Computed values

formula; space group; case; method; result; experiment
MgInAlO4; No. 160; -; PBE+D4; calculated direct gap E_g,dir 2.892 eV; -
NaInTe2; No. 140; -; GW (G0W0 from PBE); calculated direct gap E_g,dir 1.480 eV; -
SnGeSi2O8; No. 35; +0.8% biaxial strain in the (100) plane; GGA-PBEsol; calculated bandgap energy 2.2 eV; -
boron phosphide (BP); No. 194; +1% uniaxial strain along [1-100]; rev-vdW-DF2; "ΔE vs. the undeformed cell 1.835 meV atom⁻¹; tension-positive uniaxial stress 3.756 GPa"; -
HfTa5N6; P-6m2; -; GGA-PBE; "density 14.83 g/cc; average nearest-neighbor distance 2.215 Å; lattice constant a 2.993 Å; cell length c 16.85 Å; average Ta-site bond length (6 nearest neighbors) 2.219 Å"; -
tantalum (Ta); No. 229; -; GGA-PBE; "density 16.40 g/cc; average nearest-neighbor distance 2.876 Å; lattice constant a 3.321 Å; average Ta-site bond length (8 nearest neighbors) 2.876 Å"; density = 16654 kg/m³, or 16.654 g/cm³ (bcc, 293 K), a = 3.306 Å (cubic, powder)
tetragonal SiS2; I-42d; -; LDA; V/N 21 Å³ per atom; volume = 21.34 Å³/atom (diffraction)
Ga2AlB3N6; No. 146; at 1.5 GPa; rev-vdW-DF2; V/N 11 Å³ per atom; -